DFT results

crystal & symmetry & system & experimental value & method & remark & volume per atom [Å³/atom] \\
\hline
Li$_{12}$As$_2$BiP & Imm2 & - & - & PET-OMAD-S (machine-learned potential) & - & 16.5 \\
TaNb$_6$Co$_6$ & R-3m & - & - & DFT-r2SCAN & - & 14.1 \\
Sc$_4$TaNbCo$_6$ & I4/mmm & - & - & DFT-r2SCAN & - & 15.2 \\
Nb$_5$Pb & Cmmm & -0.5% biaxial strain parallel to (010) & - & MACE-MPA-0 (machine-learned potential) & - & 19.0 \\
Sc2FeCo3 & R-3m & - & - & DFT (LDA) & doubtful & 12.5 \\
Mg$_2$V$_3$O$_8$ & C2/m & -3% biaxial strain parallel to (001) & - & DFT-HSE06 & - & 10.0 \\
MoW$_3$Se$_7$Te & P3m1 & - & - & r2SCAN+D3(BJ) & - & 21.1 \\
rock salt yttrium nitride & Fm-3m & -0.8% biaxial strain parallel to (110) & unstrained YN (Fm-3m): volume 14.50 Å³/atom (diffraction) & DFT-PBEsol & - & 14.1 \\